Formula; Symmetry; System; Theory; Remark; Result; experimental value
CdHgTe2; P-4m2; under 1 GPa pressure; PBEsol; -; lowest optical phonon frequency at Γ (imaginary shown as negative) 22.54 cm^-1; -
YAgGe; P-62m; -; PET-MAD-S 1.6 (machine-learned potential); -; "C44 57.55 GPa; Poisson's ratio (Voigt–Reuss–Hill average) 0.254; polycrystalline longitudinal sound velocity 4.548 km s⁻¹; transverse acoustic velocity v_T in polycrystalline form 2.611 km s⁻¹; θ_D from elastic constants 314.6 K"; -
TaW5CN5; P3m1; -; LDA; doubtful: it includes the strain energy of another functional's geometry; formation energy per atom -0.27 eV atom⁻¹; -
3C-SiC; F-43m; biaxial ε_∥ = +1.5%, (001) plane; PBEsol; -; "elastic strain energy 6.002 meV/atom; average in-plane normal stress (+ tensile, − compressive) 6.125 GPa"; -
Sb; P63/mmc; -; PBE+D3(BJ); -; "theoretical density 7.780 g/cm³; avg. NN distance r_NN 3.260 Å; unit-cell parameter a 3.394 Å; length of lattice vector c 5.210 Å; shortest distance between antimony and a neighbouring atom 3.260 Å"; "a = 3.33, c = 5.23 Å (diffraction); Sb (alpha (grey), rhombohedral, R-3m): density = 6.68 g/cm³ (298 K)"
PtCu3; Pm-3m; at 7.5 GPa; PBE; doubtful; "electronic DOS in a window of about ±0.2 eV centered on the Fermi energy 0.450 states/eV per atom; mean Fermi velocity ⟨v_F⟩ 5.277 10⁵ m/s"; -
NiAl; Amm2; started as Pm; r2SCAN; -; calculated bandgap energy 0.00 eV; NiAl (CsCl structure, Pm-3m): band gap = 0 eV (metallic, no gap)
FeCoNi2; F-43m; -; MACE-MPA-0 (machine-learned potential); -; V/N 11.3 Å³/atom; -